Calculated properties

With PBE+D4, we obtain for a (001) film of CuAsS (about 11 Å thick, with Bi for the outermost As) a work function Φ of 4.21 eV. Calculations on B substituting for Zn in Mg2CdZnO4 [Pmm2] (1 in 4) with PBEsol+D3(BJ) (remark: doubtful: it includes the strain energy of another functional's geometry) yield an energy of substitution of 1.05 eV. Calculations on the (110) surface of AlCuCo [F-43m, cubic] (9.7 Å film) with DFT-LDA yield a density of states within about 0.2 eV of the Fermi energy of 0.821 states/eV per atom, a spin polarization near the Fermi level of -32.12 % and a largest atomic spin magnetic moment of 0.549 Bohr magnetons. With SevenNet-l3i5 (machine-learned potential), we obtain for Eu4ClF7 [P-43m, cubic] a ΔH_f of -3.60 eV atom⁻¹. Calculations on a neutral Al vacancy (VAl) in fluorite-type CuAl2 [Fm-3m, cubic] (24-atom cell, Al-rich) with DFT (PBEsol) yield an energy of formation of 2.15 eV. With MACE-MPA-0 (machine-learned potential), we obtain for Ni on a lattice site (NiRu) in face-centered cubic ruthenium metal (1 in 27) an energy of substitution of 0.19 eV. With DFT (PBE), we obtain for P substituting for Se in Zn4S3Se [Amm2] (1 in 4) an a-axis length of 3.869 Å, a b-axis length of 7.782 Å, a unit-cell parameter c of 11.07 Å, a doped-site bond distance d_avg, averaged over the 4 nearest neighbours of 2.319 Å and a change in average atomic volume of -0.818 %. With DFT (PBE), we obtain for N on the C site (NC) (next to 1 Si) in Pt2Si3C3Sn2 [P3m1, trigonal] (1 in 12) (remark: doubtful: it includes the strain energy of another functional's geometry) an energy of substitution of -2.47 eV. With DFT (PBE), we obtain for the (110) surface of beta-brass (CuZn) [Pm-3m] (6.3 Å film) a surface energy of 1.06 J m-2. Calculations on the (100) surface of Cd2HgSeTe2 [I-4m2, tetragonal] (6.9 Å film) with DFT (PBE) yield a conduction band minimum below the vacuum level of 4.20 eV. Calculations on ordered Ga0.25Al0.75Sb0.75As0.25 [Amm2, orthorhombic] with DFT (PBEsol) yield a ΔH_f of -0.15 eV atom⁻¹. Calculations on the (110) surface of iron [Fm-3m, cubic] (3.6 Å film) with DFT (PBEsol) (remark: doubtful) yield a surface energy of 3.58 J m-2. In the lab, Fe (bcc, Im-3m) shows a mean surface energy of 2.1 J/m². Calculations on the (100) surface of orthorhombic magnesium silicon nitride (7.9 Å film) with DFT (PBEsol) yield an ionization energy of 4.85 eV. Calculations on Al2V3TiC2 [P3m1, trigonal] with r2SCAN meta-GGA yield an a-axis length of 2.920 Å and a unit-cell parameter c of 13.30 Å. Calculations on Ge7Sn2Si [Imm2] with PET-OMat-S (machine-learned potential) yield a ΔH_f of 0.05 eV atom⁻¹. Calculations on a neutral Nb-on-Co antisite in TiNbCo4 [F-43m] (24-atom cell, from the pure elements) with DFT (PBE) yield an energy of formation of 0.82 eV. Calculations on a neutral C-on-Sn antisite defect (CSn) (4-fold site) in Sn2Si4C5Ge [Pm, monoclinic] (24-atom cell) with r2SCAN meta-GGA yield a mean radial displacement of the defect's first coordination shell (positive outward) of -0.062 Å and a maximum change in position of a host atom of 0.503 Å. Calculations on a neutral Se-on-S antisite defect (SeS) in MoSSe [P-6m2, hexagonal] (24-atom cell) with vdW-DF2 yield a computed largest spacing between adjacent energy levels near the Fermi level of 0.701 eV and a computed occupied-unoccupied gap of 0.701 eV. In the lab, MoSSe (P3m1) shows an optical gap of 1.68 eV (film, 1 layer, photoluminescence). Calculations on S on the O site (SO) in alpha-silver gallium oxide [R-3m, rhombohedral] (1 in 14) with DFT-LDA (remark: doubtful: it includes the strain energy of another functional's geometry) yield an energy of substitution of 2.94 eV. With DFT (PBEsol), we obtain for the (110) surface of chalcopyrite copper gallium selenide [I-42d, tetragonal] (7.9 Å film) an ionization energy of 5.16 eV. With DFT (PBE), we obtain for F on the C site (FC) in ordered Hf0.5Zr0.5C [R-3m, rhombohedral] (1 in 14) a density of states within about 0.4 eV of the Fermi energy of 0.194 states/eV per atom. With PET-MAD-S 1.6 (machine-learned potential), we obtain for the (11-20) surface of ordered In0.75Al0.25P [P3m1, trigonal] (4.1 Å film) a surface energy of 0.59 J m-2. With DFT (PBEsol), we obtain for open-framework Si (Si24) [Cmcm] a computed smallest direct gap of 0.485 eV. In experiments on Si (Cmcm), the smallest direct gap is 1.39 eV (powder, optical absorption edge). Calculations on InBNP [P3m1, trigonal] with DFT (PBEsol) yield a V/N of 13.7 A^3/atom. With DFT-LDA, we obtain for the (010) surface of CuSrBaO3 [Imm2, orthorhombic] (6.0 Å film) a density of states within about 0.2 eV of the Fermi energy of 0.363 states/eV per atom. With DFT (PBEsol), we obtain for a neutral Zn vacancy (site 7 of 7) in Zn7S2Se2Te3 [P1] (28-atom cell) a computed largest spacing between adjacent energy levels near the Fermi level of 0.852 eV and a computed occupied-unoccupied gap of 0.000 eV. Calculations on CuCo [P4/mmm, tetragonal] with WC yield a density of states within about 0.4 eV of the Fermi energy of 1.040 states/eV per atom, a spin polarization near the Fermi level of -68.23 % and a largest atomic spin magnetic moment of 1.621 Bohr magnetons. Calculations on pyrite-type PtSb2 [Pa-3] with r2SCAN meta-GGA yield a V/N of 22.9 A^3/atom. As measured, it has a volume of 22.28 Å³/atom (diffraction). With rev-vdW-DF2, we obtain for a neutral Ge vacancy (VGe) (site 1 of 2) in ordered Ge0.5SiSn0.5C [P3m1, trigonal] (48-atom cell, from the pure elements) (remark: doubtful: it includes the strain energy of another functional's geometry) an energy of formation of -1.12 eV. Calculations on a neutral Nb vacancy in Nb3Ir [Pm-3n] (32-atom cell, Ir-rich) with r2SCAN meta-GGA yield an energy of formation of 2.65 eV. Calculations on the (10-10) surface of CoMn [R-3m] (4.9 Å film) with MEAM (force field) yield a surface energy of 1.77 J m-2. With PW91, we obtain for the (010) surface of AuCoSi2 [Pmn2_1, orthorhombic] (5.5 Å film) a work function Φ of 4.86 eV.